Computed values

Ge5Si11 in Pm, -1% biaxial strain in the (010) plane by Tersoff (force field) -> E(ε) − E(0) 2.437 meV atom⁻¹, half-trace of the in-plane stress tensor (compression negative) -1.912 GPa
TaOSe in Cmmm by LAK (remark: doubtful: it includes the strain energy of another functional's geometry) -> E_f -1.6 eV atom⁻¹
SnCs4S4 in P-43m by DFT (PBEsol) -> K0 15 GPa
RbMg2AsS in I-4m2 by PBE+D3(BJ)+U -> lowest optical phonon frequency at Γ (imaginary shown as negative) 48.31 cm⁻¹
LiI in P63/mmc by DFT (PBE) -> static εr 15; vs expt.: LiI (Fm-3m): static permittivity = 16.85
CsAgF3 perovskite in I4/mcm, +4.5% biaxial strain in the (001) plane by DFT (PBE) -> volume per atom 20 Å^3/atom; vs expt.: unstrained CsAgF3 (I4/mcm): volume = 17.94 Å³/atom (diffraction)
NbCu in Pm-3m by RPBE -> E_f 0.2 eV atom⁻¹
LaLuAl2O6 in I-42m, +1.2% uniaxial strain along [001] by DFT (PBEsol) -> harmonic mean of the directional hole effective masses 0.992 m_0
NiRbP3O9 in R3 by DFT (PBE) -> volume per atom 16 Å^3/atom
Cs2SrMn2F8 in R-3m by r2SCAN meta-GGA -> highest spin magnetic moment among all atomic sites 4.540 μ_B
Co3Ni4Sn4 in P3m1 by DFT (PBEsol) -> near-Fermi-level density of states (DOS, window half-width ≈ 0.4 eV) 0.969 states/eV per atom, DOS spin polarization near EF -2.38 %, highest spin magnetic moment among all atomic sites 0.410 μ_B
CdSiBi2 in I-42d by AM05 (remark: without LO-TO splitting) -> top zone-centre optical mode 298 cm⁻¹